Calculated properties

compound  symmetry  method  result  experimental value
TaNi₃Ir₄ intermetallic  #139  r2SCAN  max. atomic moment 0.60 Bohr magnetons; magnetic polarization J 0.14 T; magnitude of the spin polarisation of the Fermi-level density of states 20 %  -
Ti5Sb3  P63/mcm  r2SCAN  cell volume per atom 19.0 Å3/atom  Ti5Sb3 (Pnma): volume 19.00 Å³/atom (diffraction)
LiPa3O8  Pm-3m  r2SCAN  density ρ 9.13 g/cc; ΔE vs. competing phases -32 meV/atom; cohesive energy 7.28 eV per atom  -
Ag₂In₂Te₃S  #5  r2SCAN  enthalpy of formation -0.41 eV per atom  -
Sc2ZnN  Cmcm  a learned potential, on slabs that it relaxed and DFT didn't  ⟨γ⟩_Wulff (MLIP-relaxed slabs, not DFT-relaxed) 1.65 J/m^2; area fraction of the dominant facet family in the Wulff shape (MLIP-relaxed slabs, no DFT relaxation) 39 %; flatness of the Wulff polyhedron based on surface slabs relaxed only with a machine-learned force field 1.05; elongation of the equilibrium crystal shape from slabs relaxed with a machine-learned potential rather than DFT 1.07; sphericity of the equilibrium crystal shape from slabs relaxed with a machine-learning potential rather than DFT 0.92  -
rubidium platinum carbide Rb₂PtC₂  #164  HSE06  computed smallest direct band-gap energy Eg,dir 1.81 eV  -
lead uranium oxide Pb₂UO₅  #14  r2SCAN+rVV10  enthalpy of formation -2.33 eV per atom  -
huanzalaite (magnesium tungstate)  -  r2SCAN  electron polaron level depth (E_CBM − ε_pol) 1.25 eV; electron self-trapping energy 0.39 eV  -